Calculated properties

Task: estimate the DFT-r2SCAN result for the (311) surface of spinel CdAl2S4 [Fd-3m].
Answer: specific surface energy 0.61 J m⁻²

Q: What does HSE06 with spin-orbit coupling where it matters, at 300 K give for Cd$_2$SeS [No. 33] (carriers: holes)?
A: The hole density-of-states effective mass (HSE06) is 1.03 m0.

Task: estimate the DFT-r2SCAN result for a (121)-oriented surface of Be$_{15}$Sn$_{16}$BP$_{32}$ [No. 81].
Answer: specific surface energy 0.97 J m⁻²

When AgF2 (Pbca) is measured, the density is 5.942 g/cm³ (293 K).
Task: estimate the r2SCAN+rVV10 result for AgF2 [Pbcn].
Answer: mass density 6.25 g/cc, energy relative to competing phases 47 meV/atom and cohesive energy (E$_{coh}$) 2.94 eV atom⁻¹

Q: What does DFT-r2SCAN give for Li24Nb7WO32 [Cm]?
A: The atomic volume is 9.2 Å3/atom.

Task: estimate the HSE06+D3 result for CuZn2InSe4 [I-42m].
Answer: theoretical min. direct gap 1.58 eV, theoretical E$_{gap}$ with SO coupling 1.49 eV, mass density 5.65 g/cc and energy relative to competing phases 3 meV/atom

Q: What does HSEsol give for double perovskite LiLa$_2$TaO$_6$?
A: The atomic volume is 12.6 Å3/atom.

Q: What does HSE06 with spin-orbit coupling where it matters, averaged at 300 K, over all directions give for Zn$_2$Ge$_2$SbP$_3$ [No. 5]?
A: The avg. m$_h$* at the HSE06 level is 0.40 m0.

Task: estimate the r2SCAN+rVV10 result for ScNbNi$_2$Sn$_2$ [No. 160].
Answer: mass density 7.54 g/cc, energy relative to competing phases -105 meV/atom and cohesive energy (E$_{coh}$) 5.18 eV atom⁻¹

As measured, TlSbO3 (P6322) has a volume of 17.40 Å³/atom (diffraction).
Q: What does r2SCAN+rVV10 give for ilmenite-type TlSbO$_3$ [No. 148]?
A: The atomic volume is 17.2 Å3/atom.

Q: What does r2SCAN, against HSE06's band edges give for interstitial H in MgB7 [Imma]?
A: The donor ionization energy ΔE$_D$ from the conduction band edge is 0.15 eV, the depth of the defect's deepest level from the nearer band edge is 0.15 eV, the acceptor level above the VBM is 2.01 eV and the formation energy of interstitial H⁺ with the Fermi level at the valence band maximum is -0.13 eV.

Task: estimate the G0W0 from r2SCAN (with r2SCAN's spin-orbit coupling added) result for Li2CdSnS4 [Pmn21].
Answer: minimum vertical band gap from one-shot GW with spin-orbit coupling 3.68 eV and theoretical difference between the direct and fundamental band gaps (G0W0+SOC) 0.00 eV

Task: estimate the DFT-r2SCAN result for AgPb$_{16}$Zr$_{12}$Ti$_3$O$_{48}$ [No. 1].
Answer: formation enthalpy -2.52 eV atom⁻¹

Q: What does DFT-r2SCAN give for Hf$_3$CN$_2$ [No. 71] (remark: 91% if the elements aren't told apart)?
A: The percentage area of the main crystallographic form in the equilibrium habit is 57 %.

Task: estimate the DFT-r2SCAN result for cubic Laves phase HfW$_2$.
Answer: energy of adsorption of H$_2$O (r²SCAN meta-GGA) -1.12 eV, energy of adsorption of NH$_3$ (r²SCAN meta-GGA) -1.56 eV and H$_2$O adsorption energy minus NH$_3$ adsorption energy with the r2SCAN meta-GGA functional 0.438 eV

When Ba2InRuO6 (P-3m1) is measured, the volume is 14.34 Å³/atom (diffraction).
Q: What does DFT-r2SCAN give for Ba$_2$InRuO$_6$ [No. 164]?
A: The atomic volume is 14.4 Å3/atom.

Task: estimate the G0W0 from r2SCAN (with r2SCAN's spin-orbit coupling added) result for SbPO$_4$ [No. 11].
Answer: minimum vertical band gap from one-shot GW with spin-orbit coupling 6.61 eV and theoretical difference between the direct and fundamental band gaps (G0W0+SOC) 0.35 eV

In experiments on Co (Fm-3m), the band gap is 0 eV (A1, metallic, no gap).
Task: estimate the DFT-r2SCAN result for face-centered cubic Co.
Answer: theoretical band gap 0.00 eV

Q: What does DFT-r2SCAN give for a (321)-oriented surface of SrAl$_{12}$ [No. 139]?
A: The specific surface energy is 0.89 J m⁻².

Task: estimate the DFT-r2SCAN result for a (10$\bar{1}$1)-oriented surface of Ti$_2$GeN [No. 194].
Answer: specific surface energy 1.71 J m⁻²

Task: estimate the DFT-r2SCAN result for YNi4B [P6/mmm].
Answer: magnetic moment per atom 0.00 μB/atom

Q: What does DFT-r2SCAN give for Ca$_2$ZrO$_4$ [No. 55]?
A: The G is 74 GPa and the elastic modulus (E) is 187 GPa.

Q: What does DFT-r2SCAN give for a (131)-oriented surface of YGe$_3$ [No. 63]?
A: The specific surface energy is 0.91 J m⁻².

Q: What does DFT-r2SCAN give for a (331)-oriented surface of Y$_2$CdIn [No. 225]?
A: The specific surface energy is 1.11 J m⁻².

Task: estimate the DFT-r2SCAN result for Th$_5$GeSe$_4$ [No. 87].
Answer: atomic volume 26.7 Å3/atom

Task: estimate the DFT-r2SCAN result for interstitial N in Gd2WO6 [P212121].
Answer: binding energy of an extra nitrogen atom to the host lattice -3.52 eV, partial atomic volume of a single added N atom 6.4 Å^3 and change in total magnetization of the cell upon insertion of one N atom 1 μ_B

Task: estimate the r2SCAN+rVV10 result for the Vac$_{\mathrm{Te}}^{×}$ defect in PbCdTe$_2$ [No. 166].
Answer: change in net spin moment caused by a single vacancy 0.00 μ_B

Q: What does band alignment in G0W0 (on r2SCAN's bands) give for a (100)-oriented surface of PbZrO$_4$ [No. 65]?
A: The quasiparticle ionisation energy (IE) from G_0W_0 is 8.53 eV and the G0W0 electron affinity of the most stable surface is 5.90 eV.

Task: estimate the the study of doping limits (r2SCAN, against HSE06's band edges) result for CdGa$_4$As$_4$S [No. 160].
Answer: Fermi-level limit for hole doping, measured upward from the top of the valence band -0.23 eV, n-type dopability limit below the conduction-band minimum (CBM) -0.18 eV and lower of the two doping limits, each measured into the gap from its band edge -0.23 eV

Task: estimate the r2SCAN+U result for TiCrF6 [I4/mmm, tetragonal].
Answer: maximum on-site magnetic moment 3.11 μ_B, μ$_{0M}$ 0.00 T and energy of the lowest non-ferromagnetic order relative to the ferromagnetic state -1 meV per magnetic atom

Task: estimate the DFT-HSE06 result for HoPO$_4$ [No. 141] (remark: 4f levels left out).
Answer: theoretical min. direct gap 8.05 eV and theoretical E$_{gap}$ with SO coupling 8.03 eV

Task: estimate the DFT-r2SCAN result for Li2BaSe2 [P-3m1].
Answer: theoretical min. direct gap 3.27 eV